{"formula": "InSb₂Se₄Br", "sg": "No. 12", "xc": "HSEsol", "formation energy [eV per atom]": -0.5}
{"formula": "kagome CsTi₃Bi₅", "xc": "rev-vdW-DF2, Reuss's bound, as under hydrostatic pressure", "bulk modulus B [GPa]": 22}
{"formula": "CeRh3", "sg": "Pm-3m", "xc": "HSE06 hybrid DFT", "net magnetic moment μ [Bohr magnetons per atom]": 0.0}
{"formula": "GaBr₃", "sg": "No. 14", "xc": "HSE06 hybrid DFT", "cell parameter a [Å]": 9.473, "b-axis lattice constant [Å]": 6.331, "unit-cell edge length c [Å]": 11.953, "angle β between lattice vectors a and c [°]": 108.39}
{"formula": "Cs-I", "xc": "r2SCAN+D3", "cell parameter a [Å]": 6.211, "experiment": "a = 6.14 Å"}
{"formula": "rock-salt HfC", "sg": "Fm-3m", "xc": "MS2", "cell parameter a [Å]": 4.618, "experiment": "a = 4.64 Å (powder, X-ray diffraction)"}
{"formula": "Pr3Ga3Ge2O10S3", "sg": "P-62c", "xc": "vdW-DF2", "average volume per atom [A^3/atom]": 17}
{"formula": "AsI3", "sg": "R-3", "xc": "MACE-MPA-0 (a learned potential that was trained on PBE), at its own relaxed structure and not DFT's", "average volume per atom [A^3/atom]": 44, "experiment": "volume = 40.19 Å³/atom (diffraction)"}
{"formula": "2H-SnS₂", "sg": "No. 164", "xc": "OFR2", "C33 [GPa]": 17.2, "C44 [GPa]": 6.1, "C66 [GPa]": 46.3, "experiment": "C33 = 39 GPa (2H (also labelled 1T), trigonal berndtite, single crystal, 295 K, rho*v_L^2 from time-domain Brillouin scattering velocity)"}
{"formula": "zircon-type LuVO4", "sg": "I41/amd", "xc": "revPBE", "remark": "the highest polar mode's", "TO(Γ) frequency [cm^-1]": 779}
{"formula": "cubic perovskite SrTiO₃", "xc": "r2SCAN meta-GGA", "cell parameter a [Å]": 3.906, "experiment": "a = 3.905 Å"}
{"formula": "KAg₂PS₄", "sg": "No. 121", "case": "r2SCAN-optimized structure", "xc": "DD-RSH-CAM with spin-orbit coupling", "calculated Eg^dir [eV]": 3.44}
{"formula": "Ni3Sn-type LaAl₃", "xc": "SCAN", "formation energy [eV per atom]": -0.5, "experiment": "formation enthalpy = -176 kJ/mol (powder, direct calorimetry)"}
{"formula": "AlB2-type ScB₂", "sg": "No. 191", "xc": "revPBE+D3", "cell parameter a [Å]": 3.102, "unit-cell edge length c [Å]": 3.469, "experiment": "a = 3.146, c = 3.518 Å (hexagonal)"}
{"formula": "Cu₄O₃", "sg": "No. 141", "xc": "revPBE+D3", "formation energy [eV per atom]": -0.3}
{"formula": "Ag₂MoO₄", "sg": "No. 227", "xc": "revPBE+D3", "remark": "D3 may have made this false", "ε(0)": 11, "experiment": "static permittivity = 8.1 (polycrystal, microwave permittivity)"}
{"formula": "beta-Ag₂Te", "sg": "No. 14", "xc": "r2SCAN+D3", "cell parameter a [Å]": 7.955, "b-axis lattice constant [Å]": 4.438, "unit-cell edge length c [Å]": 9.024, "angle β between lattice vectors a and c [°]": 122.42, "experiment": "a = 8.162, b = 4.467, c = 8.973 Å (monoclinic beta phase, P21/c setting, on the paper's own axes)"}
{"formula": "rock-salt EuS", "xc": "vdW-DF2", "cell parameter a [Å]": 6.018, "experiment": "a = 5.97 Å"}
{"formula": "dhcp La", "xc": "PBE+D3", "net magnetic moment μ [Bohr magnetons per atom]": 0.0}
{"formula": "orthorhombic Al₂W₃O₁₂", "xc": "PBE+U", "remark": "without LO-TO splitting", "highest optical phonon frequency at Γ [cm^-1]": 1020}
{"formula": "CsCl-type LuIr", "xc": "HSE06 hybrid DFT", "cell parameter a [Å]": 3.343, "experiment": "a = 3.33 Å (diffraction)"}
{"formula": "Zn3P2S8", "sg": "P-4n2", "xc": "r2SCAN0", "calculated band gap [eV]": 4.5, "experiment": "band gap = 3.12 eV (optical)"}
{"formula": "zircon TbVO₄", "xc": "PBE0", "cell parameter a [Å]": 7.159, "unit-cell edge length c [Å]": 6.276, "experiment": "a = 7.179, c = 6.324 Å (zircon)"}
{"formula": "rock-salt TiC", "xc": "HSE06 hybrid DFT", "formation energy [eV per atom]": -1.0, "experiment": "formation enthalpy = -44.1 kcal/mol (298 K)"}
{"formula": "h-LuMnO₃", "sg": "No. 185", "xc": "revPBE+D3", "formation energy [eV per atom]": -2.6}
{"formula": "CdCl2-type NiI₂", "xc": "B3LYP", "remark": "it relaxed far from the starting structure", "formation energy [eV per atom]": -0.5, "experiment": "formation enthalpy = -22.4 kcal/mol (298 K)"}
{"formula": "TiFe", "sg": "Pm-3m", "xc": "OFR2", "cell parameter a [Å]": 2.926, "experiment": "a = 2.978 Å (295 K, powder X-ray diffraction)"}
{"formula": "tetragonal SrWO₄", "xc": "r2SCAN+D4", "remark": "the highest of several in any direction", "LO phonon frequency at Γ [cm^-1]": 906}
{"formula": "CsGdCdSe3", "sg": "Cmcm", "xc": "DFT (PBEsol)", "cell parameter a [Å]": 4.258, "b-axis lattice constant [Å]": 15.824, "unit-cell edge length c [Å]": 11.041, "experiment": "a = 4.278, b = 15.832, c = 11.155 Å (153 K, diffraction, on the paper's own axes)"}
{"formula": "phenacite-type Li₂WO₄", "xc": "HSEsol", "calculated band gap [eV]": 6.9, "experiment": "optical gap = 3.5 eV (indirect-transition Tauc fit, Kubelka-Munk Tauc plot)"}
{"formula": "AgBiP2Se6", "sg": "R-3", "xc": "revPBE+D3", "cell parameter a [Å]": 6.601, "unit-cell edge length c [Å]": 37.893, "experiment": "a = 6.652, c = 39.615 Å (single crystal, 298 K, single-crystal X-ray diffraction)"}
{"formula": "K₃SmAs₂S₈", "sg": "No. 15", "xc": "r2SCAN+D3", "remark": "4f levels left out", "calculated Eg^dir [eV]": 2.18, "experiment": "band gap = 2.2 eV (UV/vis/NIR spectroscopy)"}